First-principles data

## A15 Zr3Au (Pm-3n), ε_biax = +2% in the (110) plane
PBE results
volumetric mass density: 9.081 g/cc
average nearest-neighbor distance: 2.843 angstrom
shortest Zr–X distance (X in the first shell): 2.763 angstrom
longest Zr bond length in the first coordination shell: 3.463 angstrom
strain component in the direction normal to (110): -1.821 %

## ordered AlP0.75As0.25 (Amm2), ε_biax = -1% in the (001) plane
PBE results
remark: without LO-TO splitting
top zone-centre optical mode: 422 cm⁻¹

## ScBN2 (Pmma)
LDA results
direction-averaged hole mass m_h (harmonic mean): 0.666 m_0

## Gd2Pd6Ga3Al15 (R32)
PBE+U results
average volume per atom: 18.0 Å^3/atom

## GeSSe (P3m1)
RPBE+D3 results
elastic constant C44: 9.50 GPa

## ordered SnS0.5Se1.5 (P-3m1), ε_biax = -1.5% in the (0001) plane
PBE+D3(BJ) results
remark: doubtful
direction-averaged hole mass m_h (harmonic mean): 0.513 m_0

## Au4InSi (C2)
PBE results
average volume per atom: 19.8 Å^3/atom

## ordered Ge0.25Si0.75O2 (C2/m), -2.4% (001) biaxial strain, out-of-plane dimension fixed
PBEsol results
remark: without LO-TO splitting
top zone-centre optical mode: 954 cm⁻¹

## anatase-type ZrO2, [001] axis strained uniaxially by +1%
PBEsol results
total (electronic + ionic) dielectric constant: 15.4
experimental value: unstrained ZrO2 (phase not stated): static permittivity 25 (approximate value)

## ErNbO4 (I-4m2)
PBE results
maximum site-projected spin moment: 2.865 Bohr magnetons

## NbRuRhCo (Pmmm)
PBEsol results
longest Ru bond length in the first coordination shell: 2.679 angstrom

## ordered In0.5Ga0.5N (P-4m2), sheared by +1.8% between the [110] and [001] axes
PET-OMat-S (machine-learned potential) results
remark: without LO-TO splitting
top zone-centre optical mode: 590 cm⁻¹

## ZrTi2N3 (P-3m1), +3% (10-10) biaxial strain, out-of-plane dimension fixed
PBEsol results
density of electronic states g(E) within roughly 0.2 eV on either side of the Fermi level: 0.398 states/eV per atom
E_strain: 35.47 meV/atom
average of the two in-plane principal stresses (tension taken as positive): 17.65 GPa

## ZnSiSe3, 2D sheet
revPBE results
remark: doubtful: it includes the strain energy of another functional's geometry
E_f: -0.22 eV atom⁻¹

## L12 FePt3
rSCAN results
remark: not the ground state
average volume per atom: 14.7 Å^3/atom
experimental value: volume 14.42 Å³/atom (diffraction)

## CaPbC2O6 (R-3)
MACE-MPA-0 (machine-learned potential) results
elastic constant C44: 25.01 GPa
Poisson's ratio (Hill): 0.338
longitudinal sound velocity v_l (polycrystalline): 4.697 km s⁻¹
polycrystalline transverse sound velocity: 2.322 km s⁻¹
θ_D from the mean sound velocity: 322.2 K

## In2B3N3P2 (Cm)
PBEsol results
remark: doubtful: it includes the strain energy of another functional's geometry
E_f: -0.25 eV atom⁻¹

## SnWSe4 (P2/m), at 4 GPa
rev-vdW-DF2 results
unit-cell parameter a: 5.528 angstrom
b lattice parameter: 3.506 angstrom
c: 6.845 angstrom
volumetric mass density: 7.758 g/cc
average nearest-neighbor distance: 2.560 angstrom
shortest W–X distance (X in the first shell): 2.498 angstrom

## ordered Cd0.5Zn0.5Te (P3m1), ε_biax = -1% in the (0001) plane
bond-order (force field) results
remark: without LO-TO splitting
top zone-centre optical mode: 228 cm⁻¹

## ZrNi6Si6 (P6/mmm)
PBEsol results
density of electronic states g(E) within roughly 0.4 eV on either side of the Fermi level: 0.568 states/eV per atom

## Ni4MgGe (P-6m2), under an applied pressure of 15 GPa
PET-OMat-S (machine-learned potential) results
average volume per atom: 11.2 Å^3/atom

## ceria (CeO2) (Fm-3m), +0.5% biaxial strain in the (111) plane
PBE+SOC results
calculated band gap E_g: 1.83 eV
experimental value: unstrained CeO2 (fluorite, Fm-3m): band gap 3.23 eV (diffuse reflectance)

## TiPt3Al8 (C222)
PBEsol results
volumetric mass density: 7.129 g/cc
average nearest-neighbor distance: 2.619 angstrom
unit-cell parameter a: 5.269 angstrom
b lattice parameter: 8.753 angstrom
c: 8.577 angstrom
mean bond length between the Pt site and its 10 nearest neighbours: 2.636 angstrom

## Ca4PSbO (I4mm), +1.6% (001) biaxial strain, out-of-plane dimension fixed
HSE06@PBE results
calculated minimum vertical band gap: 2.245 eV

## TlSbS3 (Pnma)
PBE results
calculated band gap E_g: 0.00 eV

## Y3InN4 (C2/m)
SevenNet-l3i5 (machine-learned potential) results
average volume per atom: 14.4 Å^3/atom

## Hf2SnPtS8 (P2/m)
PBE+D3(BJ) results
average volume per atom: 21.0 Å^3/atom

## rutile (TiO2), [001] axis strained uniaxially by -1%
HSE06 results
calculated band gap E_g: 3.34 eV
experimental value: unstrained TiO2 (rutile, P42/mnm): band gap 3.0 eV (direct)

## baddeleyite-type HfO2, under an applied pressure of 3 GPa
WC results
average volume per atom: 11.2 Å^3/atom
experimental value: HfO2 (P21/c) at ambient pressure: volume 11.53 Å³/atom (diffraction)

## PtCdPb (Imma)
LDA results
unit-cell parameter a: 5.615 angstrom
b lattice parameter: 6.225 angstrom
c: 7.110 angstrom
volumetric mass density: 13.76 g/cc
average nearest-neighbor distance: 2.785 angstrom

## Sn2GeSe6, sheet, +6% biaxial strain in its plane
HSE06@PBE results
remark: doubtful: the k-points may have missed a band edge, or a crossing of bands
calculated minimum vertical band gap: 1.466 eV

## Cd2MoSiO6 (Fm-3m)
MACE-MPA-0 (machine-learned potential) results
average volume per atom: 11.1 Å^3/atom